DFT results

1. monoclinic NaVF₄ (space group P2₁/c): DFT-r2SCAN volume 13 Å³/atom
2. orthorhombic CsYLuBr₇ (space group Amm2): DFT-r2SCAN volume 36 Å³/atom
3. hexagonal TiAg₂ (space group P6/mmm): DFT-r2SCAN volume 17 Å³/atom
4. hexagonal Y₃AgAl₃Ge₂ (space group P6̄2m): DFT-PBEsol volume 20 Å³/atom
5. tetragonal ZrRuIr₂ (space group P4/mmm): DFT-PBEsol volume 15 Å³/atom
6. Ag2SnGeSi2P6 (space group P1): PET-OMAD-S (machine-learned potential) volume 21 Å³/atom
7. tetragonal La₂SnGe₂ (space group P4/mbm): DFT-PBEsol volume 25 Å³/atom
8. monoclinic SrCaHfBiO₆ (space group Cm): DFT-PBEsol volume 14 Å³/atom
9. monoclinic SrSn₂Te₃ (space group C2/m): PET-OMAD-S (machine-learned potential) volume 33 Å³/atom
10. monoclinic TaMo₃Ir₈Co₄ (space group Cm): DFT-PBEsol volume 13 Å³/atom
11. orthorhombic InGaAlP₃ (space group Cmc2₁): DFT-r2SCAN volume 22 Å³/atom
12. Zr5TiZn6 (space group Cmmm): r²SCAN+rVV10 volume 18 Å³/atom
13. triclinic Mo₂OsTe₄ (space group P1̄): DFT-HSE06 volume 26 Å³/atom
14. tetragonal ScAlGeSe (space group I4̄m2): TPSS volume 20 Å³/atom
15. cubic Tl₂GeF₆ (space group Fm3̄m): DFT-r2SCAN volume 17 Å³/atom
16. Ta2Mo (space group P4/nmm): DFT-PBEsol volume 17 Å³/atom
17. triclinic Sr₄Ca₆PdIr₃ (space group P1): DFT-r2SCAN volume 30 Å³/atom
18. tetragonal PdCu₄ (space group I4/m): EAM (force field) volume 13 Å³/atom; vs experiment: PdCu4 (P42/m): volume = 12.44 Å³/atom (diffraction)
19. orthorhombic Sc₃InTi₂Zn₂N₂ (space group Fmmm): DFT-PBEsol volume 16 Å³/atom
20. Ni4Ag3 (space group I4/mmm): MACE-MPA-0 (machine-learned potential) volume 14 Å³/atom
21. NbAu2 (space group P6/mmm): r²SCAN+SOC volume 17 Å³/atom; vs experiment: volume = 16.69 Å³/atom (diffraction)
22. rhombohedral HfZr₇C₄N (space group R3m): HISS volume 15 Å³/atom
23. monoclinic Mo₂Mn₂VCo (space group C2/m): DFT-PBEsol volume 12 Å³/atom
24. orthorhombic CuAsSe₂ (space group Pna2₁): DFT-HSE06 volume 24 Å³/atom
25. orthorhombic Ti₃MoCo₂Si₃ (space group Amm2): DFT-PBEsol volume 13 Å³/atom
26. Ni4Au3Al (space group Fmmm): DFT-PBEsol volume 13 Å³/atom
27. orthorhombic Cu₂GeSe₃ (space group Cmc2₁): DFT-HSE06 volume 22 Å³/atom; vs experiment: Cu2GeSe3 (Cc): volume = 21.48 Å³/atom (293 K, diffraction)
28. half-Heusler TiPtGe (space group F-43m): vdW-DF3-opt2 volume 18 Å³/atom
29. cubic BeHg₃S₄ (space group P4̄3m): MACE-MPA-0 (machine-learned potential) volume 23 Å³/atom
30. monoclinic In₅GaAl₂N₂P₆ (space group Cm): DFT-r2SCAN volume 21 Å³/atom
31. monoclinic CaPdGa₂Si (space group C2): MS-PBEl volume 18 Å³/atom
32. MgSnN2 (space group Pna21): DFT-HSE06 volume 14 Å³/atom